First-principles data

According to HSEsol, LaNiZnGa2 (space group I-4m2) (remark: without LO-TO splitting) has a highest zone-center phonon frequency of 238 cm-1.
According to r2SCAN+rVV10, 6R-PbI2 (space group R-3m) (remark: without LO-TO splitting) has a highest zone-center phonon frequency of 114 cm-1. When PbI2 (P-3m1) is measured, the highest zone-centre phonon is 93.97 cm⁻¹ (film, Raman spectroscopy).
According to HSE06, La4O (space group Pm-3m) (-2.4% biaxial strain in the (110) plane, other dimensions held) (remark: without LO-TO splitting) has a highest zone-center phonon frequency of 280 cm-1.
At the r2SCAN+D3(BJ) level, 1T-TaSe2 (space group P-3m1) (+2% uniaxial strain along [1-100]) (remark: without LO-TO splitting) shows a highest zone-center phonon frequency of 265 cm-1.
At the r2SCAN level, CsKLuInCl6 (space group No. 146) (constrained to the CsKScInCl6 lattice) (remark: without LO-TO splitting) shows a highest zone-center phonon frequency of 282 cm-1.
According to MACE-MPA-0 (machine-learned potential), tetragonal perovskite potassium niobate (remark: without LO-TO splitting) has a highest zone-center phonon frequency of 627 cm-1. Experimentally, KNbO3 (orthorhombic perovskite, Amm2) has a highest zone-centre phonon of 601 cm⁻¹ (ceramic, Raman).
According to HISS, NbMo4 (space group R-3m) (remark: without LO-TO splitting) has a highest zone-center phonon frequency of 263 cm-1.
According to PET-MAD-S 1.6 (machine-learned potential), Fr2Ga2Bi2O (space group No. 12) (remark: without LO-TO splitting) has a highest zone-center phonon frequency of 597 cm-1.
At the PBEsol level, Y2PtAg (space group Amm2) (remark: without LO-TO splitting) shows a highest zone-center phonon frequency of 181 cm-1.
According to BEEF-vdW, 1T-SiTe2 (space group P-3m1) (-1% uniaxial strain along [11-20]) (remark: without LO-TO splitting) has a highest zone-center phonon frequency of 297 cm-1.
According to HSE06, PdIn (space group No. 221) (uniaxial strain ∥ [110]: -1.6%) (remark: without LO-TO splitting) has a highest zone-center phonon frequency of 147 cm-1.
According to PBEsol, CsNO3 (cesium nitrate) (space group No. 59) (biaxial ε_∥ = +2%, (100) plane) (remark: without LO-TO splitting) has a highest zone-center phonon frequency of 1389 cm-1.
According to PBEsol, TaCuNi (space group No. 194) (remark: without LO-TO splitting) has a highest zone-center phonon frequency of 245 cm-1.
According to PET-OMat-S (machine-learned potential), TiNb2N (space group P4/nmm) (on the lattice of HfNb2N) (remark: without LO-TO splitting) has a highest zone-center phonon frequency of 608 cm-1.
According to PBEsol, B20 manganese monosilicide (+2.25% equibiaxial strain in (001), other strain components zero) (remark: without LO-TO splitting) has a highest zone-center phonon frequency of 451 cm-1. Measurements on unstrained MnSi (P213) find a highest zone-centre phonon of 452 cm⁻¹ (single crystal, 17 K, Raman scattering).
According to vdW-DF2, AgCaScF6 (space group No. 143) (remark: without LO-TO splitting) has a highest zone-center phonon frequency of 411 cm-1.